ordered ZnSe0.5Te0.5 (#115), neutral tellurium vacancy, 32-atom cell; PBE; calculated widest gap near the Fermi level 1.403 eV; calculated gap between filled and empty levels 1.403 eV; vs lab value: undoped ZnSe0.5Te0.5 (alloy, F-43m): band gap = 2.12 eV
fcc Cu; LDA; volume 11 Å³ per atom; vs lab value: volume = 11.81 Å³/atom (diffraction)
ordered Hf0.875Zr0.125C (#123), neutral carbon vacancy (site 2 of 4), 32-atom cell, from the pure elements; PET-OMAD-S (machine-learned potential); formation energy 1.6 eV
MgPb4SnSe4S2 (#10); PBE (remark: doubtful: the gap is so narrow that the bands may be crossed or inverted); calculated band gap 0.1 eV
Ge6TeS5, freestanding sheet; PBE; electron affinity 3.3 eV
W2MoS5Te (#8), freestanding sheet, 1 layer; PBE; calculated band gap 1.8 eV
CaMgHf2P4 (P4/mmm), neutral Ca interstitial, 32-atom cell; PBE; density of states within about 0.4 eV of the Fermi level 0.197 states/eV per atom
TaSbO5 (#6), neutral antimony-on-tantalum antisite, 28-atom cell; HSE06@PBE; calculated widest gap near the Fermi level 2.731 eV; calculated gap between filled and empty levels 2.731 eV
Mo2S3Se (P21/m), sheet, 3 layers; optB88-vdW (remark: doubtful); electron affinity 4.3 eV
Co2PdNi(110) (#47), 4.2 Å film; PBEsol; work function 5.2 eV
Lu2TaNbO8 (#3); MACE-MPA-0 (machine-learned potential); formation energy -3.4 eV per atom
ThCr2Si2-type BaPd2As2(100), 9.0 Å film; PW91 (remark: doubtful: it includes the strain energy of another functional's geometry); surface energy 0.7 J/m²
KAuO2 (P21/c); PBEsol (remark: doubtful); formation energy -0.8 eV per atom
Ti2ZrSSe5 (#156), neutral selenium self-interstitial, 36-atom cell; PBE (remark: doubtful); density of states within about 0.4 eV of the Fermi level 0.353 states/eV per atom
Sc2AlGaO6 (#146); LDA (remark: doubtful); electron effective mass 0.83 electron masses
ZnGeO3 (#155); HSE06@PBE; calculated band gap 3.2 eV